Relaxed structures from a DFT study of Li on As's site in As2Se3 (C2/m)

They can include metastable forms and reference structures, such as a clean host or a free molecule. Learned potentials proposed many of the starting structures, and made any amorphous part.

A periodic cell (19 As, 1 Li and 30 Se atoms, charge -2), relaxed in r2SCAN+rVV10:
50
Lattice="-0.8078 0 9.4708 6.8407 -9.333 0.0162 6.8407 9.333 0.0162" pbc="T T T"
Se 5.048 -5.519 0.294
Se 4.952 -1.862 0.306
Se 11.978 0.004 0.306
Se 4.952 1.87 0.306
Se 5.048 5.528 0.293
As 9.522 -3.772 1.25
As 9.659 0.002 1.338
As 9.521 3.779 1.251
As 2.606 -1.758 1.539
As 2.604 1.767 1.536
Se 7.112 -3.63 2.685
Se 7.21 0.003 2.689
Se 7.112 3.637 2.686
Se 7.058 -7.4 2.805
Se 7.059 7.407 2.806
Se 3.499 0.005 3.075
Se 3.407 -3.723 3.223
Se 10.392 -1.876 3.228
Se 10.392 1.881 3.229
Se 3.407 3.728 3.222
As 7.949 -5.589 4.056
As 8.15 -1.852 4.076
As 8.148 1.857 4.076
As 7.949 5.597 4.057
Li 1.28 0.003 4.273
As 4.835 -5.57 5.391
As 4.744 -1.847 5.401
As 11.619 0.004 5.371
As 4.744 1.852 5.4
As 4.838 5.577 5.391
Se 2.488 -1.844 6.25
Se 9.462 -3.697 6.273
Se 9.449 0.003 6.348
Se 2.489 1.852 6.251
Se 9.459 3.703 6.274
Se 5.831 -7.456 6.714
Se 5.786 -3.649 6.725
Se 5.756 0.003 6.738
Se 5.784 3.656 6.725
Se 5.831 7.464 6.714
As 3.275 -3.677 8.198
As 10.267 -1.893 8.181
As 10.266 1.899 8.18
As 3.275 3.679 8.199
As 3.246 0.002 8.266
Se 7.824 -5.509 9.152
Se 7.935 -1.818 9.182
Se 7.936 1.821 9.183
Se 7.824 5.515 9.155
Se 0.944 0.001 9.254

A periodic cell (19 As, 1 Li and 30 Se atoms), relaxed in r2SCAN+rVV10 with forces of up to 0.16 eV/Å left:
50
Lattice="-0.8078 0 9.4708 6.8407 -9.333 0.0162 6.8407 9.333 0.0162" pbc="T T T"
Se 5.141 -5.588 0.233
Se 4.994 -1.906 0.316
Se 11.959 -0.056 0.356
Se 4.998 1.767 0.36
Se 5.103 5.549 0.373
As 2.719 -1.921 1.152
As 9.593 -3.78 1.288
As 9.624 -0.086 1.313
As 2.361 1.817 1.395
As 9.369 3.734 1.377
Se 6.912 -7.217 2.555
Se 7.081 -3.598 2.592
Se 7.159 3.646 2.613
Se 7.123 -0.042 2.653
Se 3.494 -3.701 3.209
Se 10.319 -1.936 3.228
Se 2.859 -0.129 3.227
Se 3.322 3.65 3.205
Se 0.73 -1.202 3.279
Se 10.275 1.83 3.32
As 7.871 -5.489 3.944
As 8.054 -1.848 4.048
As 7.976 1.868 4.012
As 8.37 6.032 4.489
Li 0.847 0.888 4.796
As 4.791 -5.679 5.238
As 11.509 -0.082 5.306
As 4.836 -1.935 5.352
As 4.833 1.791 5.423
As 4.864 5.504 5.385
Se 2.538 -1.891 6.209
Se 9.499 -3.803 6.332
Se 9.457 3.669 6.301
Se 9.382 -0.085 6.364
Se 2.622 1.888 6.365
Se 5.841 -7.523 6.532
Se 5.806 -3.756 6.662
Se 5.893 3.596 6.687
Se 5.809 7.398 6.678
Se 5.765 -0.101 6.761
As 3.385 -3.928 8.099
As 10.243 -1.93 8.1
As 3.357 0.096 8.293
As 10.307 1.836 8.317
As 3.413 3.691 8.279
Se 7.899 -5.572 9.119
Se 0.955 -0.034 9.113
Se 7.85 5.444 9.102
Se 7.935 -1.891 9.173
Se 7.967 1.792 9.191

A periodic cell (19 As, 1 Li and 30 Se atoms, charge -2), relaxed in r2SCAN+rVV10 with forces of up to 0.13 eV/Å left:
50
Lattice="-0.8078 0 9.4708 6.8407 -9.333 0.0162 6.8407 9.333 0.0162" pbc="T T T"
Se 5.007 -5.616 0.319
Se 5.044 -1.876 0.284
Se 5.05 1.871 0.288
Se 5.013 5.616 0.325
Se 11.817 0.008 0.378
As 2.739 -1.771 1.226
As 2.742 1.774 1.221
As 9.489 -0.005 1.262
As 9.515 -3.772 1.367
As 9.495 3.771 1.367
Se 7.058 -3.787 2.716
Se 6.978 -0.004 2.658
Se 7.065 3.786 2.723
Se 7.123 -7.454 2.857
Se 7.128 7.464 2.87
Se 3.505 -3.785 3.232
Se 10.205 -1.839 3.174
Se 3.534 0.004 3.18
Se 10.206 1.834 3.172
Se 3.503 3.788 3.23
As 7.948 -1.882 4.014
As 7.953 1.881 4.017
As 1.319 0.006 4.147
As 8.16 -5.641 4.204
As 8.174 5.656 4.224
As 4.772 -1.854 5.343
As 4.796 -5.588 5.385
As 4.784 1.848 5.357
As 4.815 5.585 5.391
As 11.714 -0.002 5.46
Se 2.557 -1.883 6.22
Se 2.571 1.887 6.234
Se 9.454 -3.688 6.314
Se 9.466 -0.005 6.287
Se 9.435 3.683 6.307
Se 5.785 -3.715 6.721
Se 5.676 -0.008 6.738
Se 5.8 3.713 6.729
Se 5.805 -7.461 6.796
Se 5.815 7.463 6.799
Li 3.355 0.001 8.111
As 10.16 -1.884 8.178
As 10.155 1.878 8.179
As 3.388 -3.696 8.273
As 3.397 3.68 8.264
Se 7.837 -1.901 9.133
Se 7.832 1.894 9.142
Se 7.879 -5.649 9.162
Se 1.015 -0.001 9.244
Se 7.866 5.647 9.171

A periodic cell (19 As, 1 Li and 30 Se atoms), relaxed in r2SCAN+rVV10:
50
Lattice="-0.8078 0 9.4708 6.8407 -9.333 0.0162 6.8407 9.333 0.0162" pbc="T T T"
Se 4.991 -5.513 0.309
Se 5.006 1.835 0.289
Se 5.1 5.591 0.316
Se 11.821 0.073 0.397
As 2.473 -1.747 1.213
As 9.581 -3.679 1.259
As 9.498 0.042 1.308
As 2.75 1.814 1.284
As 9.534 3.77 1.368
Se 7.004 -0.078 2.642
Se 7.156 -3.794 2.732
Se 7.063 3.716 2.74
Se 7.317 7.459 2.715
Se 7.161 -7.36 2.94
Se 10.202 1.817 3.136
Se 3.546 -3.826 3.205
Se 10.268 -1.817 3.167
Se 3.557 0.041 3.165
Se 3.63 3.797 3.412
As 8.02 -1.868 4.031
As 7.927 1.839 4.013
As 1.43 0.128 4.223
As 8.231 5.594 4.223
As 8.115 -5.567 4.286
As 4.581 2.236 5.04
As 4.725 -5.723 5.27
As 4.879 5.726 5.431
As 4.831 -1.978 5.539
As 11.761 0.002 5.493
Se 2.517 -1.965 6.135
Se 2.5 1.889 6.177
Se 9.331 3.613 6.206
Se 9.495 -3.627 6.341
Se 9.508 -0.02 6.366
Se 5.807 3.782 6.607
Se 5.742 -3.967 6.667
Se 5.808 -7.463 6.778
Se 5.896 7.528 6.867
Se 5.397 -0.62 7.48
Li 3.011 0.143 8.042
As 3.315 -3.766 8.098
As 10.257 -1.855 8.178
As 10.134 1.844 8.191
As 3.444 3.717 8.289
Se 7.928 -5.605 9.148
Se 7.826 1.865 9.128
Se 7.925 -1.994 9.159
Se 7.825 5.674 9.152
Se 0.805 0.097 9.342
Se 4.461 -1.83 9.365

A periodic cell (19 As, 1 Li and 30 Se atoms), relaxed in r2SCAN+rVV10 with forces of up to 0.13 eV/Å left:
50
Lattice="-0.8078 0 9.4708 6.8407 -9.333 0.0162 6.8407 9.333 0.0162" pbc="T T T"
Se 5.021 -5.589 0.253
Se 5.021 5.62 0.252
Se 4.845 -1.823 0.384
Se 4.846 1.851 0.386
As 9.179 0.013 1.076
As 9.406 -3.653 1.159
As 9.396 3.682 1.17
As 2.595 -1.917 1.477
As 2.599 1.945 1.476
Se 7.299 0.011 2.664
Se 7.134 -3.682 2.82
Se 7.137 3.711 2.827
Se 7.026 -7.425 2.959
Se 7.03 7.458 2.965
Se 3.435 -3.694 3.21
Se 3.383 0.017 3.165
Se 3.433 3.725 3.205
Se 10.428 -1.893 3.301
Se 10.427 1.916 3.297
As 8.185 -1.926 4.182
As 8.193 1.956 4.19
As 8.117 -5.601 4.26
As 1.231 0.015 4.272
As 8.124 5.632 4.273
As 11.284 0.007 4.81
As 4.778 -5.433 5.308
As 4.78 5.463 5.315
As 4.757 -1.798 5.436
As 4.762 1.828 5.441
Se 9.416 0.013 6.214
Se 9.44 -3.674 6.31
Se 2.508 -1.837 6.273
Se 2.514 1.869 6.28
Se 9.438 3.705 6.303
Se 5.736 -7.299 6.623
Se 5.731 7.334 6.625
Se 5.717 -3.603 6.812
Se 5.704 0.013 6.825
Se 5.722 3.632 6.819
As 10.574 -1.894 7.986
Li 3.392 0.013 8.047
As 10.59 1.924 7.987
As 3.357 -3.619 8.306
As 3.356 3.643 8.299
Se 7.65 -1.84 9.134
Se 7.641 1.87 9.146
Se 7.774 -5.508 9.229
Se 7.771 5.537 9.233
Se 0.595 0.01 9.333
Se 11.943 0.019 9.45

A periodic cell (19 As, 1 Li and 30 Se atoms), relaxed in r2SCAN+rVV10 with forces of up to 0.13 eV/Å left:
50
Lattice="-0.8078 0 9.4708 6.8407 -9.333 0.0162 6.8407 9.333 0.0162" pbc="T T T"
Se 4.525 -1.502 0.119
Se 4.897 -5.534 0.32
Se 5.01 5.661 0.305
Se 11.831 0 0.36
Se 5.223 2.042 0.406
As 9.489 -3.726 1.26
As 9.498 -0.042 1.334
As 2.959 1.878 1.321
As 9.398 3.669 1.35
As 2.441 -2.021 1.613
Se 7.028 -3.771 2.631
Se 7.012 -0.059 2.637
Se 7.131 -7.489 2.809
Se 7.03 3.73 2.811
Se 7.052 7.424 3.006
Se 3.474 3.759 3.138
Se 3.458 -3.842 3.239
Se 10.219 -1.893 3.17
Se 3.502 -0.061 3.247
Se 10.209 1.811 3.181
As 7.953 -1.912 3.99
As 8.072 -5.628 4.077
As 7.963 1.83 4.055
As 1.325 0.1 4.281
As 8.143 5.57 4.37
As 4.768 -1.925 5.311
As 4.829 1.857 5.284
As 4.86 5.594 5.437
As 4.824 -5.591 5.478
As 11.727 0.014 5.486
Se 2.515 -1.903 6.152
Se 2.592 1.897 6.16
Se 9.479 -3.716 6.313
Se 9.473 0.006 6.289
Se 9.381 3.659 6.29
Se 5.815 -0.033 6.57
Se 5.848 3.687 6.724
Se 5.84 -7.465 6.831
Se 5.705 -3.73 6.82
Se 5.834 7.484 6.822
Li 3.827 0.51 7.913
As 3.096 -3.745 8.139
As 10.151 -1.853 8.121
As 10.165 1.832 8.27
As 3.474 3.769 8.258
Se 7.831 -1.891 9.105
Se 1.697 -0.293 9.08
Se 7.953 -5.694 9.171
Se 7.83 1.824 9.153
Se 7.674 5.55 9.256

A periodic cell (39 As, 1 Li and 60 Se atoms, charge -2), relaxed in r2SCAN+rVV10:
100
Lattice="-13.6814 0 -0.0324 -6.0329 9.333 -9.487 -6.0329 -9.333 -9.487" pbc="T T T"
Se -13.855 0.005 -18.629
As -16.188 0.006 -17.662
Se -18.652 0.003 -16.218
Se -11.763 -1.864 -16.115
Se -11.766 1.869 -16.12
Se -15.412 -1.859 -15.783
Se -22.209 0.003 -15.794
Se -15.413 1.864 -15.784
As -17.643 -1.866 -14.853
As -17.643 1.871 -14.854
As -10.732 -3.718 -14.74
As -10.727 0.002 -14.739
As -10.74 3.723 -14.749
As -14.099 -3.741 -13.605
As -20.903 -1.849 -13.621
As -14.052 0.001 -13.56
As -20.899 1.851 -13.618
As -14.095 3.74 -13.601
Se -9.462 -5.624 -12.669
Se -9.448 -1.867 -12.7
Se -9.442 1.872 -12.694
Se -9.458 5.624 -12.663
Se -16.313 -3.717 -12.622
Se -16.299 0.002 -12.646
Se -16.311 3.72 -12.621
Se -19.94 -0.001 -12.252
Se -13.073 -5.592 -12.23
Se -19.899 -3.718 -12.221
Se -13.06 -1.866 -12.21
Se -13.059 1.868 -12.208
Se -19.893 3.72 -12.221
Se -13.07 5.591 -12.226
Li -8.649 0.002 -10.853
As -8.702 -7.445 -10.765
As -15.531 -5.587 -10.765
As -15.529 -1.863 -10.77
As -15.527 1.862 -10.767
As -15.53 5.583 -10.763
As -8.699 7.439 -10.764
As -8.64 -3.647 -10.722
As -8.639 3.643 -10.725
Se -11.033 -7.446 -9.78
Se -17.867 -5.604 -9.797
Se -11.017 -3.699 -9.793
Se -17.87 -1.869 -9.82
Se -17.87 1.871 -9.819
Se -11.013 3.701 -9.797
Se -17.866 5.604 -9.794
Se -11.03 7.447 -9.779
Se -11.071 0.002 -9.726
Se -7.822 -1.88 -9.182
Se -7.82 1.88 -9.179
Se -14.659 -7.463 -9.141
Se -7.814 -5.596 -9.145
Se -14.666 -3.73 -9.134
Se -14.677 0.001 -9.109
Se -14.663 3.732 -9.134
Se -7.812 5.601 -9.143
Se -14.657 7.465 -9.14
As -10.132 -1.771 -8.26
As -10.131 1.776 -8.262
As -17.013 0.003 -8.171
As -17.002 -7.455 -8.149
As -10.142 -5.542 -8.143
As -17.019 -3.718 -8.149
As -17.019 3.726 -8.147
As -10.136 5.552 -8.143
As -17.001 7.463 -8.149
Se -12.607 -5.587 -6.722
Se -5.761 -3.741 -6.679
Se -12.626 -1.868 -6.682
Se -5.796 0 -6.699
Se -12.626 1.874 -6.682
Se -5.756 3.743 -6.675
Se -12.605 5.592 -6.722
Se -16.192 -5.582 -6.317
Se -16.222 -1.857 -6.32
Se -9.347 0.001 -6.296
Se -16.22 1.857 -6.32
Se -16.187 5.585 -6.317
Se -9.369 -3.749 -6.232
Se -9.366 3.752 -6.229
As -11.594 0.003 -5.371
As -11.604 -3.72 -5.333
As -4.781 -1.87 -5.335
As -4.777 1.873 -5.331
As -11.602 3.724 -5.332
As -14.869 -3.741 -4.092
As -8.049 -1.871 -4.103
As -14.875 0 -4.089
As -8.052 1.869 -4.104
As -14.871 3.741 -4.095
Se -10.274 -1.869 -3.154
Se -10.275 1.869 -3.153
Se -3.428 -0.002 -3.148
Se -13.874 -1.868 -2.718
Se -7.043 -0.001 -2.725
Se -13.876 1.867 -2.718
As -9.496 -0.003 -1.28
Se -11.834 0 -0.297

A periodic cell (39 As, 1 Li and 60 Se atoms), relaxed in r2SCAN+rVV10:
100
Lattice="-13.6814 0 -0.0324 -6.0329 9.333 -9.487 -6.0329 -9.333 -9.487" pbc="T T T"
Se -13.911 0.053 -18.619
As -16.242 0.023 -17.677
Se -11.803 -1.855 -16.192
Se -18.711 0.019 -16.247
Se -11.789 1.926 -16.131
Se -22.254 -0.022 -15.858
Se -15.465 -1.826 -15.819
Se -15.445 1.883 -15.834
As -17.712 -1.837 -14.89
As -17.68 1.875 -14.87
As -10.794 -3.719 -14.796
As -10.757 0.018 -14.787
As -10.825 3.726 -14.719
As -21.212 2.198 -13.893
As -14.1 -3.742 -13.669
As -14.096 0.022 -13.589
As -14.15 3.751 -13.644
As -20.941 -1.938 -13.452
Se -9.576 -1.941 -12.797
Se -9.561 -5.674 -12.746
Se -16.298 -3.698 -12.653
Se -9.612 1.922 -12.75
Se -16.385 3.721 -12.691
Se -9.527 5.711 -12.651
Se -16.336 -0.025 -12.63
Se -20.01 3.817 -12.384
Se -13.096 -5.598 -12.306
Se -19.984 -3.93 -12.308
Se -13.063 -1.839 -12.268
Se -13.135 5.593 -12.254
Se -13.128 1.881 -12.227
Se -20.313 -0.596 -11.508
As -8.739 -3.74 -10.884
Li -9.043 0.161 -10.944
As -8.756 -7.481 -10.794
As -15.534 -5.593 -10.841
As -15.459 -1.863 -10.822
As -15.594 1.872 -10.804
As -15.593 5.596 -10.792
As -8.758 7.474 -10.795
As -8.703 3.726 -10.693
Se -17.86 -5.591 -9.858
Se -17.941 1.845 -9.878
Se -11.054 -7.412 -9.812
Se -11.08 -3.648 -9.845
Se -17.802 -2.003 -9.841
Se -11.069 3.74 -9.797
Se -17.947 5.618 -9.844
Se -11.07 7.478 -9.827
Se -11.273 0.067 -9.707
Se -7.589 -1.782 -9.589
Se -14.676 -7.497 -9.205
Se -7.849 -5.489 -9.174
Se -14.605 -3.766 -9.215
Se -7.916 1.888 -9.203
Se -14.734 3.756 -9.176
Se -14.706 7.467 -9.21
Se -14.714 0.046 -9.138
Se -7.87 5.608 -9.149
As -16.962 -3.695 -8.278
As -10.4 -1.724 -8.343
As -17.02 -7.527 -8.235
As -17.04 0.031 -8.203
As -10.179 1.855 -8.216
As -17.105 3.743 -8.209
As -10.205 5.61 -8.154
As -17.091 7.458 -8.172
As -10.125 -5.551 -8.146
Se -12.474 -1.87 -6.858
Se -5.858 -0.064 -6.801
Se -5.837 3.722 -6.758
Se -12.653 5.631 -6.756
Se -12.635 -5.596 -6.712
Se -5.716 -3.766 -6.742
Se -12.648 1.929 -6.649
Se -16.232 -1.825 -6.368
Se -16.332 1.841 -6.4
Se -16.25 5.582 -6.38
Se -9.346 -3.757 -6.252
Se -9.362 0.062 -6.303
Se -9.396 3.793 -6.274
Se -16.12 -5.582 -6.122
As -4.798 -1.874 -5.402
As -4.91 1.854 -5.431
As -11.553 -3.753 -5.337
As -11.549 0.093 -5.338
As -11.622 3.783 -5.327
As -8.111 1.868 -4.192
As -14.961 3.626 -4.211
As -14.939 -3.588 -4.119
As -8.097 -1.876 -4.141
As -14.896 0.017 -4.103
Se -10.327 -1.859 -3.203
Se -10.343 1.892 -3.242
Se -3.466 0.035 -3.126
Se -7.117 0.013 -2.752
Se -13.902 1.865 -2.771
Se -13.884 -1.787 -2.722
As -9.492 -0.029 -1.334
Se -11.891 0.053 -0.294

A periodic cell (19 As, 1 Li and 30 Se atoms), relaxed in r2SCAN+rVV10 with forces of up to 0.15 eV/Å left:
50
Lattice="-0.8078 0 9.4708 6.8407 -9.333 0.0162 6.8407 9.333 0.0162" pbc="T T T"
Se 5.071 -5.779 0.337
Se 4.905 5.706 0.26
Se 11.773 -0.013 0.356
Se 5.16 2.177 0.375
Se 5.236 -2.184 0.494
As 2.854 -1.827 0.871
As 9.359 -3.65 1.214
As 2.855 2.102 1.211
As 9.457 -0.009 1.348
As 9.497 3.724 1.449
Se 7.084 3.784 2.662
Se 6.983 -3.787 2.781
Se 6.984 0.037 2.775
Se 7.074 7.576 2.765
Se 7.069 -7.506 2.898
Se 3.412 3.682 3.032
Se 10.159 -1.912 3.134
Se 3.387 -3.662 3.301
Se 10.221 1.839 3.269
Se 3.555 -0.045 3.49
As 7.935 -1.935 4.071
As 7.978 1.863 4.127
As 7.965 5.672 4.056
As 8.102 -5.706 4.245
As 1.179 0.019 4.221
As 4.519 1.645 5.051
As 4.719 -5.552 5.365
As 11.609 0.027 5.431
As 4.657 -1.85 5.495
As 4.881 5.615 5.456
Se 9.438 -3.701 6.231
Se 9.344 0.015 6.236
Se 2.449 1.973 6.164
Se 9.399 3.782 6.39
Se 2.352 -1.964 6.5
Se 5.665 0.027 6.597
Se 5.708 -7.467 6.781
Se 5.763 -3.762 6.827
Se 5.708 7.527 6.841
Se 5.753 3.848 6.851
As 3.509 3.788 8.059
As 10.139 -1.821 8.17
Se 1.882 -0.405 8.233
As 10.111 1.872 8.178
As 3.592 -3.908 8.313
Li 4.353 -0.023 8.704
Se 7.75 -1.797 9.136
Se 7.831 -5.683 9.164
Se 7.786 1.961 9.249
Se 7.92 5.579 9.262

A periodic cell (39 As, 1 Li and 60 Se atoms), relaxed in r2SCAN+rVV10:
100
Lattice="-13.6814 0 -0.0324 -6.0329 9.333 -9.487 -6.0329 -9.333 -9.487" pbc="T T T"
Se -13.882 -0.008 -18.667
As -16.241 -0.021 -17.679
Se -11.8 -1.818 -16.259
Se -18.671 -0.035 -16.25
Se -11.738 1.876 -16.143
Se -15.476 -1.98 -15.894
Se -15.425 1.783 -15.788
Se -22.196 -0.033 -15.675
As -10.852 -3.708 -14.943
As -17.686 -1.942 -14.919
As -10.789 0.03 -14.788
As -17.646 1.817 -14.843
As -10.666 3.709 -14.71
As -21.067 1.788 -13.924
As -14.117 -0.043 -13.626
As -14.109 3.715 -13.647
As -14.067 -3.776 -13.544
As -21.059 -1.843 -13.432
Se -9.474 1.891 -12.79
Se -16.331 -3.796 -12.698
Se -16.362 -0.055 -12.742
Se -16.346 3.703 -12.708
Se -9.457 5.635 -12.728
Se -9.46 -5.517 -12.601
Se -9.69 -1.889 -12.395
Se -19.946 0.007 -12.396
Se -13.111 1.808 -12.282
Se -19.944 3.77 -12.318
Se -13.149 5.552 -12.27
Se -13.11 -5.588 -12.181
Se -13.143 -1.895 -12.198
Se -19.925 -3.696 -12.123
As -15.584 1.847 -10.856
As -8.549 3.745 -10.919
As -15.483 5.605 -10.895
As -8.686 7.521 -10.852
As -8.722 -7.457 -10.761
As -15.479 -5.603 -10.829
As -15.552 -1.903 -10.791
As -8.499 -3.848 -10.607
Se -10.352 -0.425 -10.601
Li -7.835 -0.008 -10.392
Se -17.901 1.864 -9.869
Se -11.007 3.643 -9.916
Se -11.098 7.491 -9.884
Se -11.065 -7.451 -9.774
Se -17.869 -5.625 -9.761
Se -17.905 -1.866 -9.782
Se -17.9 5.646 -9.835
Se -10.976 -3.783 -9.714
Se -7.865 5.668 -9.26
Se -14.661 7.429 -9.251
Se -14.642 -7.475 -9.211
Se -14.664 -3.693 -9.176
Se -14.678 -0.03 -9.231
Se -14.689 3.684 -9.232
Se -7.77 -5.711 -9.093
Se -7.684 2.125 -9.124
Se -7.652 -2.098 -8.976
As -10.039 -1.853 -8.479
As -10.245 5.651 -8.363
As -9.984 2.037 -8.333
As -17.02 7.409 -8.292
As -16.989 -7.432 -8.21
As -17.033 -3.707 -8.166
As -17.018 0.009 -8.199
As -17.005 3.741 -8.229
As -10.191 -5.627 -8.074
Se -12.585 -5.616 -6.779
Se -12.693 1.804 -6.78
Se -5.823 3.779 -6.766
Se -12.713 5.568 -6.849
Se -5.721 -3.745 -6.653
Se -12.649 -1.811 -6.708
Se -5.787 0.05 -6.745
Se -9.514 3.622 -6.483
Se -16.257 5.593 -6.395
Se -16.137 -5.575 -6.335
Se -9.442 -3.695 -6.297
Se -16.232 -1.816 -6.349
Se -16.244 1.917 -6.339
Se -9.327 0.019 -6.101
As -11.767 3.682 -5.503
As -11.663 -3.677 -5.378
As -4.8 1.916 -5.386
As -4.769 -1.851 -5.35
As -11.646 0.011 -5.345
As -8.19 -1.818 -4.276
As -14.845 -3.702 -4.16
As -8.168 1.787 -4.227
As -14.906 0.057 -4.131
As -14.896 3.766 -4.072
Se -10.345 -1.881 -3.182
Se -3.464 0.069 -3.199
Se -10.326 1.893 -3.139
Se -7.106 -0.002 -2.888
Se -13.933 -1.805 -2.723
Se -13.911 1.898 -2.725
As -9.511 0.024 -1.352
Se -11.834 0.039 -0.355

A periodic cell (19 As, 1 Li and 30 Se atoms, charge -2), relaxed in HSE06:
50
Lattice="-0.8078 0 9.4708 6.8407 -9.333 0.0162 6.8407 9.333 0.0162" pbc="T T T"
Se 4.978 -5.598 0.298
Se 5.013 -1.884 0.262
Se 5.018 1.881 0.265
Se 4.983 5.601 0.306
Se 11.784 0.006 0.355
As 2.75 -1.777 1.239
As 2.751 1.78 1.233
As 9.5 -0.001 1.262
As 9.536 -3.763 1.376
As 9.52 3.76 1.38
Se 7.089 -3.769 2.733
Se 7 -0.003 2.692
Se 7.096 3.765 2.736
Se 7.15 -7.46 2.866
Se 7.153 7.469 2.877
Se 3.496 -3.801 3.242
Se 10.217 -1.838 3.166
Se 3.539 0.004 3.192
Se 10.218 1.832 3.17
Se 3.492 3.804 3.236
As 7.98 -1.874 4.019
As 7.982 1.872 4.023
As 1.335 0.005 4.147
As 8.149 -5.636 4.196
As 8.163 5.651 4.215
As 4.777 -1.863 5.339
As 4.785 1.858 5.348
As 4.783 -5.596 5.397
As 4.797 5.593 5.403
As 11.694 -0.001 5.476
Se 2.564 -1.893 6.192
Se 2.576 1.897 6.21
Se 9.434 -3.676 6.307
Se 9.463 -0.005 6.308
Se 9.421 3.674 6.301
Se 5.771 -3.727 6.706
Se 5.648 -0.006 6.724
Se 5.784 3.722 6.712
Se 5.792 -7.463 6.779
Se 5.801 7.463 6.778
Li 3.34 0 8.09
As 10.143 -1.892 8.174
As 10.14 1.884 8.176
As 3.38 3.674 8.246
As 3.374 -3.687 8.254
Se 7.905 -5.653 9.198
Se 7.865 -1.898 9.15
Se 7.859 1.897 9.156
Se 7.896 5.647 9.21
Se 1.017 -0.002 9.271

A periodic cell (19 As, 1 Li and 30 Se atoms), relaxed in DD-RSH-CAM with forces of up to 0.11 eV/Å left:
50
Lattice="-0.8078 0 9.4708 6.8407 -9.333 0.0162 6.8407 9.333 0.0162" pbc="T T T"
Se 4.963 -5.505 0.306
Se 4.987 1.824 0.266
Se 5.084 5.586 0.289
Se 11.81 0.073 0.37
As 2.512 -1.748 1.25
As 9.585 -3.671 1.255
As 9.508 0.048 1.314
As 2.749 1.807 1.291
As 9.529 3.774 1.38
Se 7.187 -3.789 2.744
Se 7.035 -0.068 2.658
Se 7.374 7.464 2.713
Se 7.071 3.708 2.767
Se 7.19 -7.352 2.966
Se 10.211 1.823 3.123
Se 3.548 -3.844 3.217
Se 10.281 -1.81 3.158
Se 3.581 0.07 3.182
Se 3.616 3.822 3.414
As 8.047 -1.866 4.031
As 7.956 1.838 4.027
As 1.465 0.15 4.244
As 8.236 5.591 4.224
As 8.133 -5.55 4.294
As 4.576 2.249 5.026
As 4.71 -5.745 5.269
As 4.857 5.74 5.427
As 4.802 -2.021 5.528
As 11.743 -0.007 5.487
Se 2.499 -1.982 6.122
Se 2.503 1.891 6.161
Se 9.323 3.601 6.189
Se 9.481 -3.617 6.335
Se 9.499 -0.016 6.366
Se 5.78 3.798 6.577
Se 5.707 -3.989 6.666
Se 5.789 -7.47 6.758
Se 5.866 7.53 6.866
Se 5.381 -0.667 7.46
Li 3.006 0.137 8.024
As 3.309 -3.766 8.108
As 10.233 -1.859 8.16
As 10.124 1.836 8.192
As 3.43 3.717 8.297
Se 7.839 1.867 9.142
Se 7.935 -5.6 9.169
Se 7.923 -1.99 9.17
Se 7.844 5.711 9.19
Se 4.447 -1.838 9.319
Se 0.827 0.082 9.376

A periodic cell (19 As, 1 Li and 30 Se atoms, charge -2), relaxed in DD-RSH-CAM:
50
Lattice="-0.8078 0 9.4708 6.8407 -9.333 0.0162 6.8407 9.333 0.0162" pbc="T T T"
Se 4.986 -5.601 0.295
Se 5.021 -1.882 0.262
Se 5.026 1.879 0.265
Se 4.99 5.604 0.303
Se 11.787 0.005 0.352
As 2.749 -1.781 1.243
As 2.75 1.784 1.237
As 9.494 -0.001 1.267
As 9.531 -3.761 1.374
As 9.514 3.757 1.379
Se 7.093 -3.772 2.729
Se 7.003 -0.003 2.69
Se 7.099 3.768 2.733
Se 7.156 -7.461 2.864
Se 7.158 7.469 2.874
Se 3.506 -3.796 3.246
Se 10.222 -1.838 3.173
Se 3.549 0.003 3.197
Se 10.223 1.833 3.176
Se 3.503 3.798 3.24
As 7.979 -1.877 4.027
As 7.981 1.875 4.032
As 8.157 -5.642 4.209
As 1.339 0.004 4.158
As 8.169 5.655 4.228
As 4.772 -1.86 5.329
As 4.779 1.854 5.338
As 4.776 -5.591 5.384
As 4.791 5.588 5.391
As 11.694 0 5.467
Se 2.553 -1.887 6.191
Se 2.564 1.891 6.208
Se 9.425 -3.681 6.303
Se 9.458 -0.005 6.301
Se 9.411 3.679 6.297
Se 5.766 -3.724 6.706
Se 5.64 -0.006 6.724
Se 5.779 3.719 6.712
Se 5.785 -7.461 6.78
Se 5.795 7.461 6.779
Li 3.342 0.001 8.094
As 10.149 -1.889 8.172
As 10.146 1.881 8.174
As 3.386 3.677 8.243
As 3.381 -3.689 8.25
Se 7.9 -5.653 9.199
Se 7.859 -1.897 9.153
Se 7.852 1.896 9.159
Se 7.892 5.647 9.211
Se 1.015 -0.002 9.272

A periodic cell (20 As and 30 Se atoms), relaxed in HSE06:
50
Lattice="-0.8078 0 9.4708 6.8407 -9.333 0.0162 6.8407 9.333 0.0162" pbc="T T T"
Se 5.043 -1.865 0.224
Se 5.054 1.786 0.229
Se 5.044 5.531 0.278
Se 4.97 -5.527 0.361
Se 11.83 0.071 0.399
As 9.557 -3.625 1.222
As 2.723 1.756 1.28
As 2.476 -1.818 1.383
As 9.578 0.107 1.359
As 9.523 3.82 1.377
Se 7.167 -3.73 2.737
Se 7.048 -0.009 2.739
Se 7.05 3.693 2.768
Se 7.189 7.426 2.769
Se 7.233 -7.361 2.925
Se 3.418 -3.806 3.23
Se 10.289 -1.827 3.152
Se 3.542 0.003 3.207
Se 10.241 1.831 3.185
Se 3.593 3.841 3.369
As 8.067 -1.843 4.045
As 8.007 1.85 4.083
As 8.044 5.579 4.116
As 8.147 -5.508 4.216
As 1.47 0.219 4.332
As 4.599 2.203 5.024
As 4.836 -5.623 5.448
As 4.83 5.734 5.405
As 4.889 -1.916 5.468
As 11.747 0.034 5.502
Se 2.492 1.904 6.115
Se 2.635 -1.919 6.21
Se 9.446 3.647 6.275
Se 9.467 -3.635 6.363
Se 9.499 -0.009 6.378
Se 5.75 3.787 6.557
Se 5.848 -7.457 6.811
Se 5.765 -3.81 6.829
Se 5.686 -0.053 6.812
Se 5.855 7.536 6.821
As 10.19 -1.795 8.141
As 3.556 -0.089 8.11
As 3.337 -3.678 8.234
As 10.155 1.922 8.232
As 3.37 3.782 8.237
Se 7.907 -1.914 9.146
Se 7.928 -5.634 9.19
Se 7.878 1.891 9.163
Se 7.826 5.65 9.244
Se 0.892 0.025 9.37
